{"formula": "scheelite-type SrMoO4", "sg": "I41/a", "xc": "AM05", "unit-cell edge length a [angstrom]": 5.411, "lattice constant c [angstrom]": 12.016, "experiment": "a = 5.36, c = 11.94 Å (scheelite)"}
{"formula": "CSnZr2 MAX phase", "sg": "P63/mmc", "xc": "rev-vdW-DF2", "unit-cell edge length a [angstrom]": 3.368, "lattice constant c [angstrom]": 14.584, "experiment": "a = 3.358, c = 14.57 Å (211 MAX phase)"}
{"formula": "NbN", "sg": "Fm-3m", "xc": "MS2", "unit-cell edge length a [angstrom]": 4.397, "experiment": "a = 4.39 Å (δ, cubic)"}
{"formula": "delta-AuSn", "xc": "PBEsol", "unit-cell edge length a [angstrom]": 4.331, "lattice constant c [angstrom]": 5.557, "experiment": "a = 4.323, c = 5.517 Å (δ)"}
{"formula": "Ca5(BO3)3F", "sg": "Cm", "xc": "r2SCAN0", "unit-cell edge length a [angstrom]": 8.098, "b lattice parameter [angstrom]": 15.981, "lattice constant c [angstrom]": 3.523, "unit cell parameter beta [deg]": 100.80, "experiment": "a = 8.129, b = 16.051, c = 3.539 Å (diffraction structure determination, on the paper's own axes)"}
{"formula": "Cu2O2Pb", "sg": "C2/c", "xc": "B3LYP", "unit-cell edge length a [angstrom]": 8.427, "b lattice parameter [angstrom]": 8.757, "lattice constant c [angstrom]": 6.021, "unit cell parameter beta [deg]": 131.40, "experiment": "a = 8.223, b = 8.289, c = 6.015 Å (diffraction, on the paper's own axes)"}
{"formula": "C15 Fe2Lu", "xc": "PBE0", "unit-cell edge length a [angstrom]": 7.448, "experiment": "a = 7.222 Å (C15 Cu2Mg type)"}
{"formula": "D024 Ni3Ti", "xc": "PBE0", "unit-cell edge length a [angstrom]": 5.035, "lattice constant c [angstrom]": 8.241, "experiment": "a = 5.101, c = 8.307 Å (D0_24)"}
{"formula": "defect chalcopyrite Ga2S4Zn", "sg": "I-4", "xc": "PBE", "unit-cell edge length a [angstrom]": 5.369, "lattice constant c [angstrom]": 10.511, "experiment": "a = 5.274, c = 10.44 Å (defect chalcopyrite, 298 K, structure assignment uncertain)"}
{"formula": "Rh3Sc", "sg": "Pm-3m", "xc": "revPBE+D3", "unit-cell edge length a [angstrom]": 3.860, "experiment": "a = 3.903 Å (polycrystal)"}
{"formula": "C2Ca", "sg": "I4/mmm", "xc": "PBE", "unit-cell edge length a [angstrom]": 3.891, "lattice constant c [angstrom]": 6.391, "experiment": "a = 3.878, c = 6.383 Å (tetragonal)"}
{"formula": "infinite-layer LaNiO2", "xc": "vdW-DF3-opt2", "unit-cell edge length a [angstrom]": 3.930, "lattice constant c [angstrom]": 3.354, "experiment": "a = 3.958, c = 3.363 Å (infinite-layer tetragonal, 300 K, powder XRD)"}